Compound  Space group  experimental value  Functional  Remark  Heat of formation [eV per atom]
NaCu2NiF7  C2/c  -  PBE+U  -  -2.2
CaYNH2  P-6m2  -  PET-OMAD-S (machine-learned potential)  doubtful: it includes the strain energy of another functional's geometry  -0.4
Ta4Ge3C  Pm  -  DFT-r2SCAN  doubtful: it includes the strain energy of another functional's geometry  0.2
Mg3SSe2  P-6m2  -  r2SCAN+D4  doubtful: it includes the strain energy of another functional's geometry  -1.5
TaW2MoSi8  P2/m  -  DFT-PBE  -  -0.4
Ag3Cu2NiSn2  Amm2  -  PET-OMat-S (machine-learned potential)  -  0.0
Fe2PtCo  Cmmm  -  SevenNet-0 (machine-learned potential)  -  -0.1
Mn6AlGaC2  P4/mmm  -  SevenNet-0 (machine-learned potential)  -  -0.2
Cd4MgTe5  Imm2  -  DFT-PBE  -  -0.5
CuSe  P4/nmm  CuSe (P63/mmc): formation enthalpy = -39.6 kJ/mol (at 298 K, by calorimetry)  r2SCAN+rVV10  -  -0.1
VMoN2  P-6m2  -  PW91  doubtful: it includes the strain energy of another functional's geometry  -1.0
NbCr2CN2  P3m1  -  DFT-r2SCAN  -  -0.4